[AM05] K2PdCl4 (P4/mmm) (remark: doubtful): m_h* (harmonic average over directions) = 2.862 m_0
[PET-OMat-S (machine-learned potential)] S2Se2SnZn2 (C2): isotropic shear modulus μ (Hill approximation) = 20.61 GPa, VRH Young's modulus = 50.98 GPa, largest normal-mode wavenumber at the simulation cell's Brillouin-zone center = 315.4 cm⁻¹, mixing energy relative to Zn2SnSe4 and Zn2SnS4 in the I-42m structure = 3.795 meV per atom, ν_VRH = 0.237, longitudinal sound speed in the polycrystalline material = 3.659 km s⁻¹
[r2SCAN] La3Na3S3SeTe2 (Cm): m_h* (harmonic average over directions) = 0.871 m_0
[PBEsol+DMFT] Cr2FeO6Sn (R3): long-time d-shell moment in the paramagnet (maximum over sites) = 3.838 Bohr magnetons, largest instantaneous d-shell magnetic moment = 3.860 Bohr magnetons
[vdW-DF3-opt1] ZrSn2S2Se4 (C2/m), at 2 GPa: volume = 23 Å^3/atom
[rev-vdW-DF2] IrSe2 (P42/mnm): computed E_gap = 0.0 eV [measured: IrSe2 (Pnma): optical gap = 1.0 eV (300 K, direct, approximate)]
[PBEsol] Hf3N4 (R-3m) (remark: without LO-TO splitting): highest optical phonon frequency at Γ = 718 cm⁻¹
[HSE06] As4CoNiW2 (P-3m1), using the CoNiW2P4 cell parameters: lowest zone-centre optic mode frequency (negative when imaginary) = 110.4 cm⁻¹
[LDA] CSi5Sn2 (Cmm2): volume = 20 Å^3/atom
[PBEsol] Ta2Nb2CN3 (Pmm2): volume = 11 Å^3/atom
[PET-MAD-S 1.6 (machine-learned potential)] CMoNTa (P-3m1): elastic stiffness coefficient c44 = 223.7 GPa, ν_VRH = 0.251, longitudinal sound speed in the polycrystalline material = 6.501 km s⁻¹, transverse sound velocity v_t of the polycrystalline aggregate = 3.750 km s⁻¹, θ_D^el = 559.5 K
[LAK] Sn6SiC (P3m1), +0.75% biaxial strain in the (0001) plane: mean density of states in a window of roughly ±0.2 eV centred on E_F = 0.191 states/eV per atom
[LDA] AuGaSe2 (C2), using the AuInSe2 cell parameters: computed E_gap = 0.4 eV
[LDA] CuS6Y3 (P-1): ΔE_f = -1.7 eV/atom
[r2SCAN] YTaO4 (P2/c), on the lattice of LaTaO4: computed E_gap = 4.5 eV [measured: unstrained YTaO4 (P2/c): band gap = 5.1 eV (powder, absorption edge and luminescence excitation)]
[HSEsol+SOC] BaTiP2 (C2/m): volume = 22 Å^3/atom
[optB88-vdW] HfSbY (P4/nmm): mean density of states in a window of roughly ±0.2 eV centred on E_F = 0.823 states/eV per atom
[r2SCAN] TaSn (P213): a-axis length = 5.419 Å, calculated density = 12.51 g cm⁻³, average nearest-neighbor distance = 2.751 Å
[PBEsol] Ge2Ni2PdW (P4mm): elastic stiffness coefficient c33 = 327.1 GPa, elastic stiffness coefficient c44 = 52.20 GPa, ν_VRH = 0.369, longitudinal sound speed in the polycrystalline material = 5.022 km s⁻¹, transverse sound velocity v_t of the polycrystalline aggregate = 2.287 km s⁻¹, θ_D^el = 323.3 K
[QSGW] Se2Si (I-42d): computed E_gap = 4.1 eV [measured: Se2Si (phase not stated): band gap = 2.4 eV]
[MS2] Li3PS4 (P-43m): computed E_g^dir = 2.144 eV
[PBEsol] CdCs2O2 (I4/mmm) (remark: without LO-TO splitting): highest optical phonon frequency at Γ = 627 cm⁻¹
[r2SCAN] HfTi2SiC4 (P3m1): volume = 13 Å^3/atom
[PBEsol] AgSnZr (I4mm): lowest zone-centre optic mode frequency (negative when imaginary) = 88.10 cm⁻¹